Calculated properties

Task: estimate the PBEsol result for trigonal HfW2N3 (P-3m1, #164).
Answer: formation energy per atom -0.7 eV per atom

Q: What does GW (G0W0 from PBE) give for trigonal GaAlAsSb (P3m1, #156) ((0001) plane strained biaxially by -0.8%)?
A: The calculated energy gap is 0.8 eV.

Task: estimate the PBE result for rhombohedral RuCo3Si4 (R3, #146) ((0001) plane strained biaxially by +1.5%).
Answer: calculated energy gap 0.0 eV

Task: estimate the PET-OMAD-S (machine-learned potential) result for Ga8P5N2Sb (R3m).
Answer: elastic stiffness constant C44 34.58 GPa, Poisson's ratio (Voigt–Reuss–Hill average) 0.309, calculated Vickers hardness (empirical relation) 5.579 GPa, polycrystalline longitudinal sound velocity 5.282 km/s, isotropic aggregate VS 2.776 km/s and elastic Debye temperature θD 348.4 K

Q: What does MACE-MPA-0 (machine-learned potential) give for ZnSc2S4 thiospinel?
A: The mean atomic volume is 21 Å³ per atom.

Q: What does PBEsol give for Si2CSn (Pmm2)?
A: The mean atomic volume is 17 Å³ per atom.

Q: What does PBEsol0 give for rhombohedral Al2NP (R3m, #160)?
A: The calculated energy gap is 0.8 eV.

Task: estimate the GLLB-SC result for a sheet of CdZnBr4.
Answer: effective mass of electrons 0.45 m₀

Task: estimate the PBE result for monoclinic Ca5CdO6 (Cm, #8) (under uniaxial strain of +0.75% in the [100] direction).
Answer: mh* (harmonic average over directions) 1.996 m₀

Q: What does PBE give for YSc3GaN5 (Cm)?
A: The mh* (harmonic average over directions) is 0.588 m₀.

Task: estimate the r²SCAN result for monoclinic TiMoAl4 (P2/c, #13).
Answer: mean first-shell distance at the Al site 2.877 angstrom

Q: What does PET-OMat-S (machine-learned potential) give for CdHgZnSe3 (P3m1)?
A: The mean atomic volume is 28 Å³ per atom.

Task: estimate the LDA result for a 2D sheet of GeSe (germanium selenide) (uniaxial Δa/a0 = +1.5%, with a the shortest lattice vector).
Answer: lowest ω_opt(Γ) (< 0 if imaginary) 60.48 cm⁻¹

In the lab, unstrained LiAlO2 (P41212) shows a volume of 10.43 Å³/atom (345 K, diffraction).
Task: estimate the PBE+D3(BJ) result for alpha-lithium aluminate (R-3m, #166) (under uniaxial strain of +1% in the [0001] direction).
Answer: mean atomic volume 8 Å³ per atom

Q: What does PBE+D3(BJ) give for tetragonal CuSnO2 (P4mm, #99)?
A: The formation energy per atom is -0.8 eV per atom.

Task: estimate the LDA result for a sheet of Ge2SSe (+1% uniaxial strain in its plane, at right angles to a shortest lattice vector).
Answer: IP 4.5 eV

Q: What does GW (G0W0 from PBE) give for rhombohedral CsSbF6 (cesium hexafluoroantimonate) (R-3, #148)?
A: The calculated smallest direct gap is 9.292 eV.

When unstrained GdScO3 (Pnma) is measured, the volume is 12.47 Å³/atom (diffraction).
Q: What does MACE-MPA-0+D3(BJ) (machine-learned potential) give for orthorhombic GdScO3 (gadolinium scandate) (Pnma, #62) ((001) plane strained biaxially by +3%)?
A: The mean atomic volume is 13 Å³ per atom.

Q: What does PBE give for rhombohedral YSc2Ga2N5 (R3m, #160)?
A: The mean atomic volume is 11 Å³ per atom.

Task: estimate the LDA result for trigonal FeCo3 (P-3m1, #164) (ordered, space group P-3m1, 25% unlike pairs).
Answer: net magnetic moment μ 1.9 μB/atom

Task: estimate the PET-MAD-S 1.6 (machine-learned potential) result for Ta2WCN2 (Pm).
Answer: GH 155.1 GPa and Hill-averaged Young's modulus 395.7 GPa

Task: estimate the LDA result for Sn3GeSe4 (I4/mmm) (remark: doubtful: the cells may differ in a second way, such as a distortion that only some of them made, so their differences needn't come from the stated change).
Answer: ΔE vs. P4/mmm order -1.168 meV/atom

Task: estimate the PBEsol result for rhombohedral SiGe (R3m, #160) (+1% biaxial strain in (0001), no Poisson relaxation).
Answer: strain-induced change in total energy 2.691 meV/atom and mean biaxial stress (tension positive) 1.983 GPa

Q: What does RPBE+D3 give for tetragonal MgCuPBr (P4/mmm, #123)?
A: The DOS near EF (about ±0.2 eV) is 0.629 states/eV per atom and the Fermi velocity averaged over the Fermi surface is 4.077 10⁵ m/s.